hybrid DFT (HSE06) gives Be_Si in α-quartz SiO2 (#154) (substitution level 1/9) a theoretical max. energy gap near E_F of 4.768 eV, a theoretical gap between the highest occupied and lowest unoccupied levels of 2.246 eV, a net magnetic moment of the simulation cell (spin only) of 2 Bohr magnetons and a highest spin moment of any atom of 0.428 Bohr magnetons. Experiment gives undoped SiO2 (hexagonal, P3121) a band gap of 8.9 eV (direct).
HSE06+D3(BJ) predicts that Ge_Sb (next to 3 S and 3 Te) in Sb2S2Te (#160) (substitution level 1/14) (remark: doubtful: the cells may differ in a second way, such as a distortion that only some of them made, so their differences needn't come from the stated change) has a theoretical max. energy gap near E_F of 1.017 eV and a theoretical gap between the highest occupied and lowest unoccupied levels of 0.000 eV.
PBE0-1/3 predicts that neutral V_K (site 2 of 2) in InNaK2Br4 (#10) (periodic cell with 32 atoms) (remark: doubtful: the run may have ended in a false, metastable or unconverged electronic or spin state) has a theoretical max. energy gap near E_F of 3.722 eV and a theoretical gap between the highest occupied and lowest unoccupied levels of 0.000 eV.
hybrid DFT (HSE06) predicts that Si_P in CuAg2PS4 (#82) (substitution level 1/4) has a theoretical max. energy gap near E_F of 2.404 eV and a theoretical gap between the highest occupied and lowest unoccupied levels of 0.000 eV.
DFT (LDA) predicts that Ag_Bi in skippenite (Bi2Se2Te) (#166) (substitution level 1/14) has a theoretical max. energy gap near E_F of 0.690 eV and a theoretical gap between the highest occupied and lowest unoccupied levels of 0.000 eV. In the lab, undoped Bi2Se2Te (alloy, R-3m) shows a band gap of 0.25 eV (ARPES at 10-80 K).
HSE06+D3(BJ) predicts that Bi2Sb4Se3Te6 (P1) has a theoretical max. energy gap near E_F of 0.465 eV and a theoretical gap between the highest occupied and lowest unoccupied levels of 0.465 eV.
hybrid DFT (HSE06) gives Ruddlesden-Popper ZrBa2O4 (#139) a theoretical max. energy gap near E_F of 4.573 eV and a theoretical gap between the highest occupied and lowest unoccupied levels of 4.573 eV.
DD-RSH-CAM gives NiMgO3 (#148) a theoretical max. energy gap near E_F of 3.881 eV and a theoretical gap between the highest occupied and lowest unoccupied levels of 3.881 eV.
M08-HX predicts that InGaAs2 (P-4m2) has a theoretical max. energy gap near E_F of 3.192 eV and a theoretical gap between the highest occupied and lowest unoccupied levels of 3.192 eV. In the lab, Ga0.5In0.5As (alloy, F-43m) shows a band gap of 0.75 eV.
hybrid DFT (HSE06) predicts that Ga substituting for Pb in tetragonal PbTiO3 (P4mm) (16.7% Ga) (remark: doubtful) has a theoretical max. energy gap near E_F of 1.625 eV.
hybrid DFT (HSE06) gives In2Ga5P3Sb4 (R3m) a theoretical max. energy gap near E_F of 0.257 eV and a theoretical gap between the highest occupied and lowest unoccupied levels of 0.257 eV.
hybrid DFT (HSE06) predicts that Ge4SSe3 (P21) has a theoretical max. energy gap near E_F of 1.492 eV and a theoretical gap between the highest occupied and lowest unoccupied levels of 1.492 eV. Measurements on GeS0.25Se0.75 (alloy, Pnma) find a band gap of 1.27 eV (nanostructure, diffuse reflectance).
MN15-L predicts that In_Tl in ZnTl2MgF6 (#123) (x_In = 25%) has a theoretical max. energy gap near E_F of 3.081 eV and a theoretical gap between the highest occupied and lowest unoccupied levels of 3.081 eV.
hybrid DFT (HSE06) gives hexagonal YGaO3 (P63cm) a theoretical max. energy gap near E_F of 4.773 eV and a theoretical gap between the highest occupied and lowest unoccupied levels of 4.773 eV.
hybrid DFT (HSE06) predicts that Hg substituting for Cu (site 1 of 2) in Cu3PSe4 (Pmn21) (1 in 12) has a theoretical max. energy gap near E_F of 0.655 eV and a theoretical gap between the highest occupied and lowest unoccupied levels of 0.000 eV. When undoped Cu3PSe4 (Pmn21) is measured, the band gap is 1.35 eV (optical band gap).
SCAN+rVV10 gives a neutral Ba vacancy in BaZnCr2O8 (R-3) (48-atom cell) a theoretical max. energy gap near E_F of 2.637 eV and a theoretical gap between the highest occupied and lowest unoccupied levels of 0.000 eV.
AM05 predicts that neutral Se_Te (next to 1 Cd and 5 Pb) in CdPb5Se3Te3 (#1) (periodic cell with 24 atoms) has a theoretical max. energy gap near E_F of 0.633 eV and a theoretical gap between the highest occupied and lowest unoccupied levels of 0.633 eV.
hybrid DFT (HSE06) gives Cu_Cd (site 3 of 3) in HgCdTe2 (#156) (substitution level 1/9) a theoretical max. energy gap near E_F of 0.482 eV and a theoretical gap between the highest occupied and lowest unoccupied levels of 0.000 eV.
DFT (PBEsol) predicts that Re_Mg in MgSiO3 post-perovskite (x_Re = 16.7%) has a theoretical max. energy gap near E_F of 2.777 eV and a theoretical gap between the highest occupied and lowest unoccupied levels of 0.223 eV. In the lab, undoped MgSiO3 (enstatite, Pbca) shows a band gap of 8.8 eV (300 K, normal-incidence specular reflectance).
r²SCAN+D3(BJ) predicts that Be_In (site 1 of 2) in γ-InSe (substitution level 1/14) has a theoretical max. energy gap near E_F of 0.389 eV and a theoretical gap between the highest occupied and lowest unoccupied levels of 0.000 eV. In experiments on undoped InSe (γ, R3m), the band gap is 1.29 eV.
DFT (PBEsol) gives Pb_Tl in TlRbI2 (#160) (substitution level 1/7) (remark: doubtful: the moment doesn't fit the electron count, so bands are partly filled on this k-mesh) a theoretical max. energy gap near E_F of 2.350 eV and a theoretical gap between the highest occupied and lowest unoccupied levels of 0.000 eV.
r²SCAN+rVV10 predicts that Si6CGe5 (#1) has a theoretical max. energy gap near E_F of 0.350 eV and a theoretical gap between the highest occupied and lowest unoccupied levels of 0.350 eV.
r²SCAN+rVV10 gives WCoSr2O6 (#14) a theoretical max. energy gap near E_F of 0.586 eV and a theoretical gap between the highest occupied and lowest unoccupied levels of 0.586 eV.
hybrid DFT (HSE06) predicts that HgCd7Se8 (#156) has a theoretical max. energy gap near E_F of 1.119 eV and a theoretical gap between the highest occupied and lowest unoccupied levels of 1.119 eV.